formula & symmetry & case & method & remark & result & measured \\
\hline
monoclinic ordered Al0.5Sc0.5N & C2/m & (100) in-plane biaxial strain of +3%, no out-of-plane cell relaxation & DFT-HSE06 & - & calculated band gap 2.0 eV & - \\
orthorhombic Ca4MgS5 & Immm & - & DFT-PBEsol & - & mean electronic relative permittivity 5.315; long-wavelength refractive index (mean over directions) 2.305 & - \\
rhombohedral TiTaNb2Mo4 & R-3m & - & DFT-PBEsol & - & elastic constant C33 290.1 GPa; elastic constant C44 77.43 GPa; Poisson's ratio (Hill average) 0.374; longitudinal speed of sound in a polycrystal 5.434 km/s; transverse speed of sound in a polycrystal 2.435 km/s; elastic Debye temperature 324.1 K & - \\
cubic ZrPdSi & F-43m & - & DFT-PBEsol & - & bulk modulus 153 GPa & - \\
tetragonal CrFeSe2 & P-4m2 & - & r2SCAN+rVV10 & not the ground state; doubtful & volume 19 Å³/atom & - \\
trigonal CoIn2SnBi & P3m1 & - & PET-OMat-S (machine-learned potential) & - & elastic constant C44 17.84 GPa; Poisson's ratio (Hill average) 0.386; longitudinal speed of sound in a polycrystal 2.690 km/s; transverse speed of sound in a polycrystal 1.157 km/s; elastic Debye temperature 132.3 K & - \\
orthorhombic Al3P2As & Imm2 & -0.8% equibiaxial strain in (001) & DFT-r2SCAN & - & calculated band gap 1.7 eV & - \\
ScSbO4 & I41/a & - & HISS & - & lowest optical phonon at the zone centre (negative if imaginary) -66.78 cm⁻¹ & - \\
Ag2TeBr6 & R-3 & - & r2SCAN+D3(BJ) & - & energy of formation -0.6 eV/atom & - \\
LiBaOH & P4/nmm & - & DFT (LDA) & - & mean electron mass 0.45 m_e & - \\
rhombohedral CdSnAsSb & R3m & - & optB88-vdW & - & energy of formation 0.0 eV/atom & - \\
wurtzite GaSb & P63mc & - & DFT-HSE06 & - & calculated band gap 0.7 eV & GaSb (P63mc): band gap 0.84 eV (nanostructure, monochromated valence EELS onset) \\
HfRu2B2 & I4/mmm & - & PET-MAD-S 1.6 (machine-learned potential) & - & lowest optical phonon at the zone centre (negative if imaginary) 105.5 cm⁻¹ & - \\
monoclinic CdZn5SSe5 & Pm & - & DFT-PBEsol & - & lowest optical phonon at the zone centre (negative if imaginary) 38.54 cm⁻¹ & - \\
monoclinic ordered PbSe0.5S0.5 & C2/m & - & DFT-HSE06 & - & volume 28 Å³/atom & - \\
ZrTe & P4/nmm & +1.2% biaxial strain in the (001) plane & HSE06+D3(BJ) & - & energy relative to the unstrained cell 4.970 meV/atom; mean in-plane stress, positive in tension 2.867 GPa & - \\
trigonal Cd2MnI6 & P-31m & using the Ca2MnI6 cell parameters & HISS & - & largest spin moment on one atom 4.769 μB & - \\
Sc6AlN7 & Immm & +1.6% biaxial strain in the (001) plane & DFT-r2SCAN & - & volume 11 Å³/atom & - \\
CuAu-ordered CuGaS2 & P-4m2 & - & DFT-r2SCAN & - & energy of formation -0.7 eV/atom & - \\
trigonal WVS3Se & P3m1 & +1.5% equibiaxial strain in (0001) & DFT-PBEsol & - & density of states within about 0.2 eV of the Fermi level 0.340 states/eV per atom; spin polarisation near the Fermi level -56.40 %; largest spin moment on one atom 0.926 μB & - \\
monoclinic Ba3In2As4 & C2/m & - & PET-MAD-S 1.6 (machine-learned potential) & - & shear modulus (Hill average) 17.75 GPa; Young's modulus (Hill average) 45.56 GPa; Poisson's ratio (Hill average) 0.283; longitudinal speed of sound in a polycrystal 3.273 km/s; transverse speed of sound in a polycrystal 1.799 km/s; elastic Debye temperature 188.7 K & - \\
rhombohedral BeZn4S4Se & R3m & - & MACE-MPA-0 (machine-learned potential) & without LO-TO splitting & top optical phonon 551 cm-1 & - \\
tetragonal Ir2CuAl & P4/mmm & - & DFT-PBEsol & - & elastic constant C13 211.4 GPa; elastic constant C33 352.2 GPa; elastic constant C44 158.3 GPa; Drude plasma energy (mean over directions) 5.040 eV; Drude plasma energy (in the basal plane) 5.042 eV; Drude plasma energy (along c) 5.035 eV & - \\
cubic K3VSe4 & I-43m & - & r2SCAN+SOC & - & hole mass (harmonic mean over directions) 0.941 m_e & - \\